DFT results

PET-OMAD-S (machine-learned potential) predicts that Cd2Zn2S3Se in P3m1 has a V/N of 22.7 Å³/atom.
LAK predicts that 6R-CaSi2 in R-3m has a V/N of 22.0 Å³/atom. Experimentally, CaSi2 (P-3m1) has a volume of 22.25 Å³/atom (diffraction).
PBE predicts that KLaSn2O6 in P4/mmm has an electron effective mass of 0.20 m0.
rev-vdW-DF2 predicts that half-Heusler ScPdSb in F-43m has a modulus of rigidity (Hill average) of 46.76 GPa, a VRH Young's modulus of 122.1 GPa, an elastic stiffness c11 of 152.9 GPa, an elastic stiffness c12 of 80.74 GPa and an elastic stiffness c44 of 55.62 GPa.
HSE03 predicts that MgV2O6 in C2/m (at 8 GPa) has a calculated smallest direct gap of 3.608 eV.
r2SCAN predicts that B1 PbSe (at 2 GPa) has a V/N of 28.4 Å³/atom. Measurements on PbSe (Fm-3m) at ambient pressure find a volume of 28.67 Å³/atom (298 K, diffraction).
r2SCAN+D3(BJ)-ATM+SOC gives Hf3S5Se in P3m1 (remark: doubtful: it includes the strain energy of another functional's geometry) an enthalpy of formation of -1.82 eV per atom.
PBE gives InScZnO4 in R3m (+0.8% biaxial strain in the (11-20) plane) an electron effective mass of 0.26 m0.
rVV10 predicts that Sr2BiTaO6 in Pmm2 (remark: without LO-TO splitting) has an ω_max(Γ) of 748 cm-1.
MACE-MPA-0 (machine-learned potential) predicts that Ga2AlSb3 in Imm2 has a lowest zone-center optical phonon frequency (negative if imaginary) of 59.44 cm-1.
AM05 predicts that Ti2MoN3 in Immm has an enthalpy of formation of -1.56 eV per atom.
PBE predicts that PbZrO2Se in P4/mmm (on the lattice of BaZrO2Se) has a modulus of rigidity (Hill average) of 47.74 GPa, a VRH Young's modulus of 120.5 GPa, an elastic stiffness c11 of 185.2 GPa, an elastic stiffness c12 of 73.03 GPa and an elastic stiffness c13 of 24.99 GPa.
PET-OMat-S (machine-learned potential) predicts that V4HCl in P-1 has a V/N of 12.3 Å³/atom.
PBE gives SnSi5 in P-3m1 (on the lattice of GeSi5) a density of states N(E) averaged over approximately EF ± 0.4 eV of 0.105 states/eV per atom.
PBE predicts that PtFe3 in R-3m has a density of states N(E) averaged over approximately EF ± 0.2 eV of 0.784 states/eV per atom, a ⟨vF⟩ of 3.486 10⁵ m/s, a spin polarization near EF of -55.97 % and a maximum local spin moment of 2.817 Bohr magnetons. Experiment gives PtFe3 (Pm-3m) an ordered moment of 2.7 μB (for Fe).
PBE0@PBE gives Ga2BP3 in Imm2 (at 5 GPa) a calculated Eg of 2.14 eV.
PBE+U gives Mn2PbNb2O9 in Cmc2_1 a calculated E_CBM − E_VBM over the mesh k-points only (may exceed the true Eg, taken as 0 if below 0.1 eV) of 0.00 eV.
PET-OMat-S (machine-learned potential) predicts that TiV3O8 in P2/m (at 15 GPa) has a V/N of 9.8 Å³/atom.
LAK predicts that Hg2SSe in P3m1 has a V/N of 29.6 Å³/atom.
PBE gives MgZn2O3 in Cm (-1% biaxial strain in the (001) plane) a V/N of 12.2 Å³/atom.
PET-MAD-S 1.6 (machine-learned potential) predicts that InGaSb2 in Ima2 has a polycrystalline longitudinal elastic wave velocity vl of 3.690 km s⁻¹, a transverse sound velocity vt of the polycrystalline aggregate of 2.064 km s⁻¹ and a ΘD (elastic) of 215.6 K.
PBE predicts that AuIn4 in Ccce (+1.5% biaxial strain in the (001) plane, other dimensions held) has a mean distance to the closest neighbouring atom of 2.924 Å, a shortest Au–neighbor distance in the first coordination shell of 2.924 Å and a longest Au–X distance (X = first-shell neighbor) of 2.927 Å.
PBEsol predicts that CsCl-type SiRu has a V/N of 12.4 Å³/atom.
HSEsol predicts that willemite-II Si3N4 in I-43d has a calculated smallest direct gap of 5.604 eV. Measurements on Si3N4 (c (cubic), Fd-3m) find a band gap of 4.8 eV.